SrCu2 in I41/amd by HSE06 hybrid DFT → enthalpy of formation -0.06 eV per atom
KLiCdO2 in P3m1, no. 156 by DFT (PBEsol) (remark: without LO-TO splitting) → ω_max(Γ) 499 cm⁻¹
Li2TiI6 in R-3, no. 148, same cell size and shape as Li2HfI6 by PET-OMAD-S+D3(BJ) (machine-learned potential) (remark: without LO-TO splitting) → ω_max(Γ) 287 cm⁻¹
BaAg2SiS3Se in P1 by r2SCAN meta-GGA → lowest Γ-point phonon frequency excluding acoustic modes (imaginary reported as negative) 38.66 cm⁻¹, direction-averaged optical dielectric constant 5.816, directionally averaged long-wavelength refractive index 2.412
Y2Ru3Ni in R-3m, no. 166 by LAK (remark: doubtful: it includes the strain energy of another functional's geometry) → enthalpy of formation -0.33 eV per atom
FePtNi2 in P4/mmm, no. 123 by HSE06 hybrid DFT → calculated Eg 0.00 eV
ordered PbSi0.5Ge1.5 in Imm2, no. 44 by SevenNet-l3i5 (machine-learned potential) → lowest Γ-point phonon frequency excluding acoustic modes (imaginary reported as negative) 31.38 cm⁻¹
In3GaTe2SeS in Cm, +6.75% shear strain between [001] and [010] by PET-OMAD-S+D3(BJ) (machine-learned potential) → energy difference ΔE with respect to the unstrained lattice 8.485 meV per atom, σ_shear 1.384 GPa
Mg2Cd3S2Se3 in R3m, on the lattice of Mg2Zn3S2Se3 by r2SCAN meta-GGA → mean nearest-neighbor separation 2.426 angstrom, average nearest-neighbor distance at the 4-coordinate Cd site 2.490 angstrom
MgHg2Pb2S5 in Imm2, no. 44 by GW (G₀W₀@PBEsol) → calculated Eg 1.29 eV
MgCuP in P4/nmm, no. 129 by DFT-LDA → enthalpy of formation -0.47 eV per atom
Cu5InSb in P4/mmm, no. 123 by PET-OMat-S (machine-learned potential) → volume per atom 15.9 A^3/atom
Cd4Zn3S5Te2 in R3m, no. 160 by r2SCAN+rVV10 → volume per atom 24.9 A^3/atom
ZrMo3CN in Imm2, no. 44 by DFT (PBEsol) → electrical resistivity at 300 K 38.6 μΩ cm
Ca3SiO in Imma, no. 74, -3.6% strain applied along the [010] axis by r2SCAN meta-GGA → calculated Eg 0.00 eV; vs observed: unstrained Ca3SiO (Imma): band gap 0.87 eV (powder, diffuse reflectance)
ordered Al0.25Ga0.75OF in P-6m2, no. 187 by r2SCAN meta-GGA → C33 430.1 GPa, C44 55.64 GPa, Poisson's ratio from the Hill-averaged bulk and shear moduli 0.320, polycrystalline P-wave velocity 7.597 km s⁻¹, polycrystalline shear wave velocity 3.909 km s⁻¹, ΘD (elastic) 580.8 K
LuCr2Si2 in I4/mmm by PET-OMat-S (machine-learned potential) → volume per atom 15.5 A^3/atom
Ru3PtAl4 in Pmmm, no. 47 by r2SCAN meta-GGA → lowest Γ-point phonon frequency excluding acoustic modes (imaginary reported as negative) 100.5 cm⁻¹
ZrPbO4 in I4_1/a, no. 88 by AM05 (remark: doubtful: it includes the strain energy of another functional's geometry) → enthalpy of formation -2.07 eV per atom
VAu7 in Fm-3m, no. 225, same cell size and shape as VRh7 by r2SCAN meta-GGA → mean nearest-neighbor separation 2.678 angstrom, average nearest-neighbor distance at the 12-coordinate Au site 2.678 angstrom
Re7Os in P-6m2 by DFT (PBEsol) → polycrystalline P-wave velocity 5.637 km s⁻¹, polycrystalline shear wave velocity 3.092 km s⁻¹, ΘD (elastic) 421.2 K
ordered LuGaPSb0.5As0.5 in P2, no. 3 by r2SCAN meta-GGA → average nearest-neighbor distance at the 4-coordinate Lu site 2.813 angstrom
B1 NaBr by DFT-LDA → polycrystalline P-wave velocity 3.605 km s⁻¹, polycrystalline shear wave velocity 2.010 km s⁻¹, ΘD (elastic) 230.2 K; vs observed: longitudinal speed of sound 3.33 km/s (rock salt, 300 K, Hill average of single-crystal elastic constants, ultrasonic pulse), transverse speed of sound 1.928 km/s (rock salt, 298 K, Hill average of single-crystal elastic constants, ultrasonic pulse), Debye temperature 224 K (NaCl structure, from elastic constants, near 0 K)
BaAuCuZn in R3m, no. 160 by PBEsol+SOC → electronic DOS in a window of about ±0.2 eV centered on the Fermi energy 0.519 states/eV per atom, mean magnitude of the group velocity on the Fermi surface 5.591 10⁵ m/s